Cs₂AsS₅ (P1̄, #2); r2SCAN+rVV10; atomic volume: 31.5 A^3/atom
SrAg₅In₂ (Immm, #71); r²SCAN; atomic volume: 22.9 A^3/atom
Er2Fe17C3 (R-3m); r²SCAN; atomic volume: 12.4 A^3/atom
Sc₂HfAg (P4/mmm, #123); r²SCAN; atomic volume: 21.5 A^3/atom
In₂As (P3̄m1, #164); r2SCAN+rVV10; atomic volume: 24.9 A^3/atom
TlBrF₂ (C2/m, #12); r2SCAN+rVV10; atomic volume: 21.0 A^3/atom
C₂P₄O₄S₄F₄ (P2/c, #13); r2SCAN+rVV10; atomic volume: 17.8 A^3/atom [expt.: volume = 18.42 Å³/atom (178 K, diffraction)]
Ra3TiTa2O9 (P-1); r2SCAN+U; atomic volume: 14.4 A^3/atom
MoNiIr (Imm2); r²SCAN; atomic volume: 13.4 A^3/atom
Hf4Co2IrCu (R-3m); r²SCAN; atomic volume: 16.5 A^3/atom
CsRb₄CuSb₂ (R3̄m, #166); r2SCAN+rVV10; atomic volume: 39.5 A^3/atom
Li2TcO4 (I-42d); r²SCAN; atomic volume: 12.1 A^3/atom
LiHAt (C2/m, #12); r2SCAN+rVV10; atomic volume: 27.3 A^3/atom
YAuAl4Si2 (R-3m); r²SCAN; atomic volume: 19.4 A^3/atom
C₁₄H₁₂N₂O₂ (P2₁/c, #14); r2SCAN+rVV10; atomic volume: 9.1 A^3/atom
Sr2PtAu3Sn4 (P-4m2); r²SCAN; atomic volume: 24.7 A^3/atom
C₁₄H₈Cl₂N₄ (P2₁/c, #14); r2SCAN+rVV10; atomic volume: 10.8 A^3/atom
Co₂NpCl₈ (C2/c, #15); r2SCAN+U+rVV10; atomic volume: 23.0 A^3/atom
Li₃Cr₂TiO₆ (P1̄, #2); r2SCAN+U; atomic volume: 9.0 A^3/atom
PdIBr₄ (P1̄, #2); r2SCAN+rVV10; atomic volume: 33.0 A^3/atom
Mg3Ru2PtSn3 (P-62m); r²SCAN; atomic volume: 17.7 A^3/atom
C₃H₁₀Cu₂N₁₄ (P1̄, #2); r2SCAN+rVV10; atomic volume: 10.0 A^3/atom [expt.: volume = 10.61 Å³/atom (293 K, diffraction)]
KHgNbBr6 (P-31c); r2SCAN+rVV10; atomic volume: 35.6 A^3/atom
MnVO₄ (Cmcm, #63); r2SCAN+U; atomic volume: 12.0 A^3/atom
BaCeCl₄ (C2/c, #15); r2SCAN+U; atomic volume: 30.2 A^3/atom
MgAgSn (I4/mmm, #139); r²SCAN; atomic volume: 21.7 A^3/atom
Rb₅InS₄ (P2₁/m, #11); r2SCAN+rVV10; atomic volume: 33.3 A^3/atom
Y3AgAl8 (R3m); r²SCAN; atomic volume: 19.7 A^3/atom
Ti2NiAu (P4mm); r²SCAN; atomic volume: 15.1 A^3/atom
Sr₂Ti₂O₅ (C2/m, #12); r2SCAN+U; atomic volume: 13.6 A^3/atom
Nd10Au3As8O10 (I4/m); r²SCAN; atomic volume: 20.2 A^3/atom
MgTi₂Pd₄Zn (R3̄m, #166); r²SCAN; atomic volume: 15.2 A^3/atom